C₇Hf₅Zr₂ (space group I4/mmm), (001) plane strained biaxially by -1% | PBEsol | lattice constant a 3.238 Å | lattice constant c 32.48 Å | density ρ 11.30 g/cc | mean nearest-neighbour distance 2.289 Å | shortest C–neighbor distance in the first coordination shell 2.289 Å | longest C bond length in the first coordination shell 2.335 Å
rutile GeO2 (space group P42/mnm), +2% biaxial strain in the (001) plane, other dimensions held | PBEsol | calculated band gap 1.07 eV [measured: unstrained GeO2 (rutile, P42/mnm): band gap = 4.6 eV (single crystal, spectroscopic ellipsometry)]
ordered AlP₀.₅As₀.₅ (space group P4̄m2), (001) plane strained biaxially by -2.4% | PBE | static dielectric constant ε0 10.9
MgHg4S5 (space group I-4) | r2SCAN+D4 (remark: doubtful: it includes the strain energy of another functional's geometry) | E_f -0.52 eV atom⁻¹
Hg4Se3Te (space group Pmm2) | LDA (remark: without LO-TO splitting) | highest phonon wavenumber at q = 0 (without LO–TO splitting) 178 1/cm
PtS₈Sn₂V, two-dimensional structure, biaxial strain ε∥ = -1.6% | LDA | mean nearest-neighbour distance 2.364 Å | thickness excluding van der Waals radii 2.997 Å | shortest Pt–neighbor distance in the first coordination shell 2.347 Å | longest Pt bond length in the first coordination shell 2.360 Å
ordered Sb₂Se₁.₅Te₁.₅ (space group Pmn2₁), (010) plane strained biaxially by -1% | PBE+D3(BJ) (remark: doubtful: the gap is so narrow that the bands may be inverted) | hole effective mass (harmonic mean over directions) 0.951 mₑ
ordered Ge₀.₂Si₀.₈C (space group I4̄) | AM05 | calculated band gap 1.37 eV
S₂Ti (space group P3̄m1), (0001) plane strained biaxially by +0.5% | GFN1-xTB (tight binding) (remark: doubtful: it relaxed to a cell whose proportions differ from the given one's by over 8%) | minimum optical phonon frequency ω_min at the Γ point (imaginary modes negative) 220.9 1/cm
S₄SnTa, two-dimensional structure | RPBE | workfunction 6.01 eV
CaCu₅ (space group P6/mmm), (112̄0) plane strained biaxially by -0.5% | PET-OMat-S (machine-learned potential) | atomic volume 15.1 A^3/atom
Ge4S2SeTe (space group Pm) | PBE0@PBE | calculated band gap 1.47 eV
GeZnO2 (space group P21/m) | rVV10 | hole effective mass (harmonic mean over directions) 1.258 mₑ
cubic InP (space group F4̄3m), +2% uniaxial deformation along [111], cell otherwise fixed | GFN1-xTB (tight binding) | minimum optical phonon frequency ω_min at the Γ point (imaginary modes negative) 318.6 1/cm
In2O3 (space group Pnma) | SCAN | calculated band gap 0.77 eV [measured: In2O3 (cubic bixbyite, Ia-3): band gap = 2.9 eV]
MoS₃Sb (space group P3m1) | rSCAN | calculated band gap 0.00 eV
rock-salt TiN (space group Fm-3m) | PBE | density of electronic states g(E) within roughly 0.2 eV on either side of the Fermi level 0.426 states/eV per atom | Fermi velocity averaged over the Fermi surface 7.005 10⁵ m/s
ordered Ba₀.₅Ca₀.₅NbO₃ (space group P4/mmm) | MACE-MPA-0 (machine-learned potential) (remark: without LO-TO splitting) | highest phonon wavenumber at q = 0 (without LO–TO splitting) 620 1/cm
Bi₃Ga₅P₂ (space group Imm2), -4.5% biaxial strain parallel to (100), zero out-of-plane strain | PET-OMAD-S (machine-learned potential) | E(ε) − E(0) 43.81 meV atom⁻¹ | mean in-plane stress σ∥ (positive = tensile) -6.491 GPa
PbF2 (space group P41212) | r²SCAN | hole effective mass (harmonic mean over directions) 2.757 mₑ
rutile O₂Ti | r²SCAN (remark: doubtful: it includes the strain energy of another functional's geometry) | energy relative to anatase 12.07 meV atom⁻¹
WCrB8 (space group C2/m), +2.4% biaxial strain in the (010) plane, other dimensions held | WC | density of electronic states g(E) within roughly 0.2 eV on either side of the Fermi level 0.110 states/eV per atom
TiSi3O8 (space group P3) | PBE | atomic volume 18.0 A^3/atom
CdPbSe₂ (space group P6̄m2) | r²SCAN | density of electronic states g(E) within roughly 0.2 eV on either side of the Fermi level 0.306 states/eV per atom
CuPt-ordered InGaAs2 (space group R3m) | PBEsol | density ρ 5.455 g/cc | mean nearest-neighbour distance 2.500 Å | lattice constant a 4.155 Å | lattice constant c 20.43 Å | shortest distance between gallium and a neighbouring atom 2.448 Å
Ba2TiSnO6 (space group P4/mmm), at 9 GPa | PBE (remark: doubtful) | average electron effective mass 0.67 mₑ
Ti3Pd3GeSi2 (space group P-62m) | AM05 | density of electronic states g(E) within roughly 0.2 eV on either side of the Fermi level 0.539 states/eV per atom
Cs₃NbO₈ (space group I4̄2m) | PBE0@PBE | calculated band gap 5.91 eV
CoF₃K (space group P4/mmm), at 1.5 gigapascals | LDA | net spin moment 0.00 μB/atom
PdFe (space group P-6m2) | SevenNet-0 (machine-learned potential) | modulus of rigidity (Hill average) 45.73 GPa | Young's modulus (Voigt–Reuss–Hill average) 122.2 GPa | C11 143.2 GPa | C12 82.24 GPa | C13 98.47 GPa | C33 391.1 GPa
C₃NbTaTi (space group P3m1) | MACE-MPA-0 (machine-learned potential) | atomic volume 10.9 A^3/atom
C₂GeTi₃ (space group P6₃/mmc), at 4.5 gigapascals | r²SCAN | density of electronic states g(E) within roughly 0.4 eV on either side of the Fermi level 0.296 states/eV per atom